## tetragonal magnesium tin cadmium selenide (Mg$_2$SnCdSe$_4$) in No. 123
DFT (PBEsol) results
mean atomic volume: 23 A^3/atom

## tetragonal neodymium nickel oxide (Nd$_2$NiO$_4$) in No. 139, +1% biaxial strain in the (110) plane
DFT (PBEsol) results
mean atomic volume: 13 A^3/atom
measured: unstrained Nd2NiO4 (I4/mmm): volume 12.96 Å³/atom (diffraction)

## cubic Co-Pd-Ag-In compound CoPdAgIn in No. 216, at 4 GPa
DFT (PBEsol) results
mean atomic volume: 15 A^3/atom

## trigonal Pd-Au-Ag-In compound PdAu$_6$AgIn$_2$ in No. 156, at 4 GPa
DFT (PBE) results
mean atomic volume: 20 A^3/atom